DFT results

compound  symmetry  case  functional  remark  result  experiment
rock-salt vanadium monocarbide  -  -  LDA  -  volume 8.6 Å³ per atom  volume 9.14 Å³/atom (diffraction)
ordered Mg₀.₅Cd₀.₅ScV  #65  -  MACE-MPA-0 (machine-learned potential)  -  volume 19.6 Å³ per atom  -
In₂SbBi  #99  P = 6 GPa  PBE+D3(BJ)  doubtful  mean Fermi velocity 7.478 10⁵ m/s  -
HgPdO2  Pmna  -  HSE06@PBE  -  calculated smallest direct gap 1.153 eV  -
NbW₃CN₃  #8  -  PBE  -  volume 12.4 Å³ per atom  -
WMoSi2C4  P3m1  P3m1 order with 20% unlike pairs  PBEsol  -  volume 11.4 Å³ per atom  -
Os₃NiSb₃As₅  #6  biaxial ε∥ = -2%, (001) plane  PET-OMat-S (machine-learned potential)  -  volume 18.4 Å³ per atom  -
rutile HfO2  P42/mnm  -  PBEsol  -  lowest optical phonon at the zone centre (negative if imaginary) 96.40 cm⁻¹; mean electronic relative permittivity 4.724; long-wavelength refractive index (mean over directions) 2.173; birefringence (extraordinary less ordinary index) 0.134  HfO2 (phase not stated): electronic permittivity 4 (refractive index squared), refractive index 1.95 (infrared)
wurtzite AlN  P63mc  +1.5% biaxial strain in the (0001) plane  r²SCAN+D3(BJ)  -  calculated band gap 4.64 eV  unstrained AlN (wurtzite, P63mc): band gap 6.2 eV (300 K, direct)
indium aluminum oxide InAlO₃  -  ultrathin sheet  LAK  doubtful  ionization energy 8.13 eV  -
cesium thallium nickel fluoride Cs₂TlNiF₆  #225  -  PET-OMat-S (machine-learned potential)  -  shear modulus (Hill average) 22.69 GPa; Young's modulus (Hill average) 58.75 GPa; elastic constant C11 86.44 GPa; elastic constant C12 28.29 GPa; elastic constant C44 19.20 GPa; Poisson's ratio (Hill average) 0.295  -
ZrSiSe₄  #115  P = 0.5 GPa  PBE  -  volume 23.4 Å³ per atom  -
hcp osmium  -  biaxial ε∥ = +2.25%, (0001) plane  PET-OMat-S (machine-learned potential)  -  volume 14.8 Å³ per atom  unstrained Os (P63/mmc): volume 13.98 Å³/atom (diffraction)
niobium tungsten boride NbWB₄  #187  -  PBE  -  density of states within about 0.4 eV of the Fermi level 0.240 states/eV per atom  -
strontium palladium zinc silicide Sr₂PdZnSi₆  #8  P = 5 GPa  PBE  -  calculated band gap 0.00 eV  -
B2 RuAl  Pm-3m  -  MS2  -  formation energy -0.66 eV per atom  formation enthalpy -124.1 kJ/mol (powder, direct synthesis calorimetry)
nickel manganese tin oxide NiMn₂SnO₆  #146  biaxial ε∥ = +3%, (0001) plane  HSE03  -  magnetic moment 0.60 μB per atom  -
ordered In₀.₅GaAl₀.₅O₃  #146  54% unlike-species pairs, R3 ordering  HSE06@PBE  -  calculated band gap 3.99 eV  -
barium scandium tantalum oxide Ba₂ScTaO₆  #25  uniaxial [100] strain of -3%  rSCAN  doubtful  electron effective mass 0.90 electron masses  -
GeSi3  C2/m  -  GFN1-xTB (tight binding)  -  calculated smallest direct gap 0.725 eV  -
gallium aluminum sulfide GaAlS₃  #74  -  PBE  doubtful: it includes the strain energy of another functional's geometry  formation energy -0.63 eV per atom  -
HfZrTi2O8  Pmm2  +1.2% uniaxial strain along [001]  MACE-MPA-0+D3(BJ) (machine-learned potential)  -  volume 13.1 Å³ per atom  -
lithium tin silicide LiSn₂Si₄  #38  -  rev-vdW-DF2  -  volume 20.9 Å³ per atom  -
CuAl₅S₈ thiospinel  -  -  PET-OMat-S+D3(BJ) (machine-learned potential)  -  lowest optical phonon at the zone centre (negative if imaginary) 122.1 cm⁻¹  -